compound	space group	case	experiment	theory	remark	result
GaInAl2N4	P4/mmm, no. 123	-	-	AM05	-	electron band mass 0.26 m_e
Al2AsSb	P-4m2	+2% biaxial strain in the (001) plane	-	PBEsol0	-	calculated bandgap energy 1.88 eV
zincblende gallium arsenide	F-43m, no. 216	-	bulk modulus 75 GPa (cubic)	MACE-MPA-0+D3(BJ) (machine-learned potential)	-	incompressibility 74 GPa
LiZnCoF6	P4_2nm, no. 102	-	-	r2SCAN	-	total magnetic moment per atom 0.45 μ_B/atom
Li4MoFe3P4	Amm2, no. 38	(100)-plane biaxial strain: -1%	-	SevenNet-l3i5 (machine-learned potential)	-	energy relative to the unstrained structure 1.255 meV/atom; average in-plane stress (σ_xx + σ_yy)/2 (tensile > 0) -1.450 GPa
β-PtO2	Pnnm	+2.4% biaxial strain in the (001) plane	-	PBE	-	calculated E_g^dir 0.710 eV
YGa2Al3N6	P3m1, no. 156	-	-	PBE	-	m_h* (harmonic average over directions) 0.865 m_e
yttrium platinum antimonide	F-43m, no. 216	+2% (001) biaxial strain, out-of-plane dimension fixed	-	r²SCAN+SOC	-	energy relative to the unstrained structure 13.99 meV/atom; average in-plane stress (σ_xx + σ_yy)/2 (tensile > 0) 4.438 GPa
EuPdCdHg	F-43m	-	-	MACE-MPA-0 (machine-learned potential)	-	Hill shear modulus 1.26 GPa; modulus of elasticity (Hill average) 3.73 GPa; elastic stiffness constant C11 51.66 GPa; elastic stiffness constant C12 43.08 GPa; elastic stiffness constant C44 0.36 GPa; ν_H 0.486
CoFe	Pm-3m, no. 221	-	-	PBE	doubtful	avg. Fermi velocity v_F 3.982 10⁵ m/s
Mo3ReS4Se4	P3m1, no. 156	-	-	vdW-DF2	-	total magnetic moment per atom 0.03 μ_B/atom
Sc3In2BN6	P3m1, no. 156	-	-	PBE	-	calculated E_g^dir 1.141 eV
dimanganese arsenide	P4/nmm, no. 129	ε = +2.4% along [110], all other strain components zero	unstrained Mn2As (Cu2Sb (C38) type, P4/nmm): ordered moment 3.7 μB (for Mn, 298 K, A site, neutron diffraction)	LDA	-	D(E) averaged from about 0.2 eV below to about 0.2 eV above E_F 0.541 states/eV per atom; spin polarization near E_F -50.63 %; maximum spin magnetic moment on a single atom 3.191 Bohr magnetons
Mn2SbO5	P-1, no. 2	-	-	PBE+U	-	ΔE_f -1.74 eV/atom
BaFeO3	Pm-3m, no. 221	spin-unpolarized	BaFeO3 (R3m): volume 13.08 Å³/atom (293 K, diffraction)	PBE	-	cell volume per atom 12.1 Å^3/atom
beta-indium monoselenide	-	(0001)-plane biaxial strain: +1%	unstrained InSe (P63/mmc): highest zone-centre phonon 227 cm⁻¹ (micro-Raman at room temperature)	PBE+D3(BJ)	without LO-TO splitting	top zone-centre optical mode 220 cm^-1
NaSH	P4/nmm	-	-	LDA	-	cell volume per atom 16.7 Å^3/atom
TiSi4C5	R3m, no. 160	(11-20)-plane biaxial strain: +2.4%	-	PBE	-	cell volume per atom 11.5 Å^3/atom
TiMoN2	P-6m2, no. 187	(0001)-plane biaxial strain: +1.6%	-	LDA	-	D(E) averaged from about 0.2 eV below to about 0.2 eV above E_F 0.394 states/eV per atom; avg. Fermi velocity v_F 2.052 10⁵ m/s; energy relative to the unstrained structure 12.00 meV/atom; average in-plane stress (σ_xx + σ_yy)/2 (tensile > 0) 12.06 GPa
Na5NiO4	Pmn2_1, no. 31	-	-	PBE+U	-	total magnetic moment per atom 0.00 μ_B/atom
Lu2GaScS6	P-6m2	-	-	MACE-MPA-0 (machine-learned potential)	-	incompressibility 77 GPa
SrHgTe2	R-3m, no. 166	-	-	PET-MAD-S 1.6 (machine-learned potential)	without LO-TO splitting	top zone-centre optical mode 126 cm^-1
TiMoC2	R-3m	-1.2% uniaxial strain along [0001]	-	PBE	-	cell volume per atom 10.2 Å^3/atom
CeRhCd2In3	P-4m2, no. 115	+3% (100) biaxial strain, out-of-plane dimension fixed	-	PBEsol	-	total magnetic moment per atom 0.10 μ_B/atom
WMoSe4	-	sheet, on the lattice of WMoS4	-	HSE06@PBE	-	IP 5.20 eV
YGa5N6	P-3m1, no. 164	-	-	PET-OMat-S+D3(BJ) (machine-learned potential)	-	ΔE_f -0.40 eV/atom
PtCoGeSi	P4mm	-	-	PBEsol	-	ΔE_f -0.37 eV/atom
Cs2TeSe2	Cmc2_1, no. 36	-	-	PBE	-	a-axis length 8.202 Å; b-axis length 11.88 Å; unit-cell edge length c 8.456 Å; volumetric mass density 4.446 g/cm³; avg. NN distance r_NN 3.031 Å; shortest Cs–neighbor distance in the first coordination shell 3.679 Å
NiPd3Ge4	Pm, no. 6	-	-	MACE-MPA-0 (machine-learned potential)	-	cell volume per atom 15.8 Å^3/atom
HfTi2RuO8	Pm, no. 6	-	-	r2SCAN	-	average distance from the Ru site to its 6 nearest neighbors 1.986 Å
EuAg6In6	Immm, no. 71	-	-	PBE+U	-	ΔE_f -0.18 eV/atom
HfZr3CN3	Amm2, no. 38	-	-	r2SCAN	-	ΔE_f -1.76 eV/atom